r²SCAN run on KZrF5 [Immm], -1.5% biaxial strain in the (001) plane finished: V/N = 19.6 Å³/atom; vs experimental value: unstrained KZrF5 (P-1): volume 13.64 Å³/atom (293 K, diffraction)
SCAN+rVV10 run on CdSnPAs [I212121] finished: ΔH_f = -0.11 eV atom⁻¹
r2SCAN+rVV10 run on Mg3AlB8 [P6/mmm] finished: ΔH_f = -0.19 eV atom⁻¹
HSEsol run on CaAu2AgZn2 [P-3m1] finished: near-Fermi-level density of states (DOS, window half-width ≈ 0.2 eV) = 0.303 states/eV per atom
PET-OMat-S (machine-learned potential) run on Al2CS [I-42d] (remark: without LO-TO splitting) finished: highest-frequency Γ mode without LO–TO splitting = 743 cm⁻¹
HISS run on CuNiGe3O8 [Cm], (100) in-plane biaxial strain of -1.5% finished: magnetic moment per atom = 0.23 μB per atom
PBEsol run on CaTlSbBr2Cl4 [C2], under uniaxial strain of +1.5% in the [001] direction finished: ΔE vs. the undeformed cell = 0.205 meV/atom, uniaxial tensile stress (negative in compression) = 0.132 GPa
HSE06 run on KIrSe2 [R-3m] finished: m_e* = 0.32 m₀
r2SCAN+rVV10 run on Ge2InSbSe5 [R3m] (remark: doubtful: differences from other cells or methods may come from unequal k-meshes, smearings or other settings) finished: bulk modulus B_0 = 35 GPa
r²SCAN run on NaAg3Cl3Br [P4/mmm] finished: relative permittivity ε_r (electronic contribution, averaged over directions) = 4.119, direction-averaged n(0) = 2.030
rev-vdW-DF2 run on LaSc3InN5 [Imm2] (remark: doubtful: it includes the strain energy of another functional's geometry) finished: ΔH_f = -1.44 eV atom⁻¹
LDA run on CoCuAl2 [P4/mmm], on the lattice of TiCuAl2 finished: near-Fermi-level density of states (DOS, window half-width ≈ 0.2 eV) = 0.705 states/eV per atom, mean magnitude of the group velocity on the Fermi surface = 4.082 10⁵ m/s, maximum local spin moment = 0.000 μB